rhombohedral TaNSe (space group R3̄m, No. 166) by optPBE-vdW => volume 17.3 Å³ per atom
monoclinic LuFCl₂ (space group C2/c, No. 15), pressurized to 12 GPa by HSE06 hybrid DFT => theoretical smallest direct gap 6.353 eV
Zr3ScSb2 (space group P-4m2) by PET-OMAD-S (machine-learned potential) => highest zone-centre vibration of the computed cell 288.0 cm⁻¹, energy of mixing from Sc2Sb and Zr2Sb in the P4/nmm structure 32.37 meV/atom
hexagonal CaCuGe (space group P6̄m2, No. 187) by mBEEF (remark: doubtful: it relaxed to a cell whose proportions differ from the given one's by over 8%) => density of states within about 0.2 eV of the Fermi level 0.397 states/eV per atom, mean Fermi velocity 6.956 10⁵ m/s
rhombohedral In₂Ga₂TiN₅ (space group R3m, No. 160) by PBEsol+DMFT => largest lasting moment of a d shell in the paramagnet 0.249 μB, largest instantaneous moment of a d shell 1.374 μB, mass enhancement of the quasiparticles 1.220
Li2Ga2SeSTe2 (space group P1) by DFT (PBEsol) => longitudinal speed of sound in a polycrystal 3.602 km/s, transverse speed of sound in a polycrystal 1.901 km/s, elastic Debye temperature 216.3 K
Ba2SrMgS4 (space group Cmmm) by DFT (PBEsol) (remark: doubtful) => mean electron mass 0.32 electron masses
LaGaSi (space group C2/m) by HSE06 hybrid DFT => density of states within about 0.2 eV of the Fermi level 0.226 states/eV per atom
orthorhombic V₂Al₃Zn₃ (space group C222, No. 21) by HSE03 (remark: doubtful) => shear modulus (Hill average) 68.49 GPa, Young's modulus (Hill average) 168.7 GPa, highest zone-centre vibration of the computed cell 342.2 cm⁻¹, Poisson's ratio (Hill average) 0.232, longitudinal speed of sound in a polycrystal 6.071 km/s, transverse speed of sound in a polycrystal 3.588 km/s
hexagonal Sb₂Te, +1.6% axial strain along [11̄00] at fixed cross-section by HISS (remark: doubtful) => theoretical smallest direct gap 0.299 eV
tetragonal BeCdSn₂P₄ (space group I4̄, No. 82) by PET-OMAD-S (machine-learned potential) => shear modulus (Hill average) 33.65 GPa, Young's modulus (Hill average) 86.78 GPa, elastic constant C11 97.15 GPa, elastic constant C12 53.58 GPa, elastic constant C13 53.73 GPa, elastic constant C33 102.6 GPa
Zr2SSeTe2 (space group P3m1), -0.5% uniaxial strain along [11-20] by HSE06+D3(BJ) => density of states within about 0.2 eV of the Fermi level 0.121 states/eV per atom, energy relative to the unstrained cell 0.179 meV/atom, uniaxial stress, positive in tension -0.475 GPa
orthorhombic Ca₂NiPdIn₄ (space group Amm2, No. 38) by DFT (PBEsol) => elastic Debye temperature 262.1 K
orthorhombic InGa₃P₂As₂ (space group Amm2, No. 38) by HSE06 hybrid DFT => volume 23.0 Å³ per atom
PtIn2 (space group Fm-3m), +2.4% biaxial strain in the (111) plane by r2SCAN meta-GGA => lowest optical phonon at the zone centre (negative if imaginary) 123.1 cm⁻¹
tetragonal CoCu₂In (space group P4/mmm, No. 123), at the lattice parameters of PdCu₂In by HSE06 hybrid DFT => density of states within about 0.2 eV of the Fermi level 0.253 states/eV per atom, spin polarisation near the Fermi level -8.53 %, largest spin moment on one atom 2.045 μB
orthorhombic Au₃PSe₄ (space group Pmn2₁, No. 31) by LDA (VWN) => theoretical band gap 0.16 eV
tetragonal cadmium selenide (space group P4₂/mnm, No. 136), at the lattice parameters of CdS by HSE06 hybrid DFT => theoretical band gap 2.00 eV [experimental value: unstrained CdSe (phase not stated): band gap 1.74 eV (bulk material)]
BaMgSe2 (space group R3m) by MS2 => volume 27.2 Å³ per atom
monoclinic silver carbonate (space group P2₁/m, No. 11), pressurized to 4 GPa by PET-OMAD-S (machine-learned potential) => volume 11.5 Å³ per atom [experimental value: Ag2CO3 (P21/m) at ambient pressure: volume 12.57 Å³/atom (diffraction)]
monoclinic HfZr₂PtS₈ (space group C2/m, No. 12) by r2SCAN meta-GGA => transverse speed of sound in a polycrystal 2.324 km/s, elastic Debye temperature 272.2 K
tetragonal ScZr₂Al (space group I4̄m2, No. 119) by vdW-DF (remark: doubtful: it includes the strain energy of another functional's geometry) => energy of formation -0.26 eV per atom
BeIn2SnAs2P2 (space group C2), at 2 GPa by HSE06 hybrid DFT => theoretical band gap 1.39 eV
TaTiC2 (space group Pmmn) by PBEsol+DMFT => largest lasting moment of a d shell in the paramagnet 0.058 μB, largest instantaneous moment of a d shell 1.503 μB, mass enhancement of the quasiparticles 1.039
rhombohedral Ti₂Co₃Cu (space group R3̄m, No. 166) by DFT (PBEsol) (remark: without LO-TO splitting) => top optical phonon 407 cm⁻¹
tetragonal In₄GeSb₂Se (space group I4̄2m, No. 121) by DFT (PBEsol) => bulk modulus 44 GPa
monoclinic tin sesquioxide (space group P2₁/c, No. 14), (001) in-plane biaxial strain of -1.5% by r2SCAN meta-GGA => static permittivity 17.3
rhombohedral Ge₂Si₃C₂ (space group R3m, No. 160), pressurized to 4 GPa by r2SCAN meta-GGA (remark: without LO-TO splitting) => top optical phonon 797 cm⁻¹
monoclinic Sn₄Si₃Ge₃ (space group Cm, No. 8) by SevenNet-0 (machine-learned potential) => shear modulus (Hill average) 16.89 GPa, Young's modulus (Hill average) 45.87 GPa, highest zone-centre vibration of the computed cell 343.4 cm⁻¹, energy of mixing from Sn2Si3 and Sn2Ge3 in the C2/m structure -1.923 meV/atom, Poisson's ratio (Hill average) 0.358, Vickers hardness (empirical estimate) 2.551 GPa
Na2CaO2 (space group P-3m1) by MS2 => theoretical band gap 3.12 eV
KLi2P (space group R-3m) by DFT (PBEsol) => lowest optical phonon at the zone centre (negative if imaginary) 74.42 cm⁻¹
rhombohedral ZnY₂GeO₆ (space group R3̄, No. 148) by r2SCAN meta-GGA => mean electron mass 0.51 electron masses